PET-OMat-S (machine-learned potential) gives In substituting for Al in Nb2Cr3Al in R-3m (1 in 4) a substitutional energy of 1.79 eV. DFT (r2SCAN) predicts that the (010) surface of Au3InSbBi in P21/m (8.2 Å film) has a work function of 4.07 eV. DFT (r2SCAN) predicts that the (101) surface of Ti2Ni in I4/mmm (14.2 Å film) has a work function of 3.11 eV. mBEEF gives Pd2Co4Fe2Mn in P3m1 an average DOS within approximately ±0.4 eV of the Fermi level of 0.743 states/eV per atom, a spin polarisation in the vicinity of the Fermi level of -55.39 % and a maximum site-projected spin moment of 3.289 Bohr magnetons. PET-OMAD-S (machine-learned potential) predicts that BaLa2Zn3 in P4/mmm (remark: doubtful: it relaxed to a cell whose proportions differ from the given one's by over 8%) has a stiffness matrix element C44 of 23.40 GPa, a Poisson's ratio (Hill) of 0.333, an aggregate compressional wave velocity VP of 3.084 km/s, a vt (polycrystal) of 1.542 km/s and a θD^el of 171.8 K. DFT (r2SCAN) predicts that Sn6AuNi3 in C2/m has a volume of 19.8 A^3/atom. HSE12 predicts that Mg3N2 in P6_3/mmc has a theoretical smallest valence-to-conduction band gap at the same k-point of 2.914 eV. Experiment gives Mg3N2 (Ia-3) a band gap of 2.8 eV. DFT-PBEsol predicts that a (10-11)-oriented surface of ULi6O6 in R-3m (15.5 Å film) has a VBM depth below vacuum of 4.74 eV. TASK gives CuGdOSe in P4/nmm a magnetization M of 1.75 μ_B/atom. DFT-PBEsol gives AgLaCaTe3 in Cmcm a bulk modulus B0 of 39 GPa. DFT-PBEsol gives a neutral In vacancy (V_In) (site 2 of 2) in SnIn4Ag15 in P4/mmm (40-atom cell, from the pure elements) an E_form of 1.06 eV. hybrid DFT (HSE06) predicts that Sn at the Hf position (Sn_Hf) (site 1 of 2) in ordered Sr0.75Ca0.25HfO3 in Pm (1 in 8) has an a-axis length of 5.710 Å, a lattice parameter b of 8.112 Å, a c lattice constant of 5.775 Å, an average bond length at the dopant site (6 nearest neighbors) of 2.069 Å and a relative change in volume per atom of -0.406 %. DFT-PBEsol gives Li2TlAsSe2S2 in Fmm2 a bulk modulus B0 of 27 GPa. PET-OMat-S (machine-learned potential) predicts that Cu3Pt4W in I4/mmm (remark: without LO-TO splitting) has a highest-frequency Γ mode without LO–TO splitting of 204 cm^-1. PET-OMat-S (machine-learned potential) predicts that SnNiPtSc in F-43m has a volume of 16.8 A^3/atom. SevenNet-0 (machine-learned potential) predicts that Sr2CsO6I in R3 has a volume of 18.4 A^3/atom. sX-LDA gives the (100) surface of TaIrO4 in C2/m (17.8 Å film) a theoretical smallest valence-to-conduction band gap at the same k-point of 2.455 eV. DFT-PBEsol gives a neutral Ga self-interstitial (Ga_i) in Ga6N4PAs in P3m1 (36-atom cell, from the pure elements) (remark: doubtful: the cell, or its vacuum, may be too small for this result) an E_form of 1.30 eV. DFT (r2SCAN) predicts that a neutral B vacancy (9-fold site) in TaW2B4 in Immm (35-atom cell) has a mean outward relaxation of the nearest neighbours around the defect of -0.009 Å and a maximum change in position of a host atom of 0.037 Å. r2SCAN+D3(BJ) predicts that Al at the Ga position (Al_Ga) (site 1 of 2) in ordered In0.5Ga0.5Se in R3m (1 in 8) has a substitutional energy of -0.33 eV. DFT (r2SCAN) predicts that a neutral Pt vacancy (V_Pt) in CuPd3Pt2 in P4/mmm (54-atom cell, from the pure elements) has an E_form of 1.32 eV. DFT-PBEsol gives a (11-20)-oriented surface of ordered CaZnSi0.5Ge0.5 in P-6m2 (4.2 Å film) a work function of 3.34 eV. r2SCAN+D3(BJ) predicts that neutral Pd on the Cu site (Pd_Cu) in ordered ZrPdCuGa0.5Al0.5 in P-4m2 (32-atom cell, from the pure elements) has an E_form of -0.71 eV. DFT (LDA) predicts that a (110)-oriented surface of GaPd2Mg in Fm-3m (6.5 Å film) (remark: doubtful: it includes the strain energy of another functional's geometry) has a surface energy γ of 1.29 J/m2.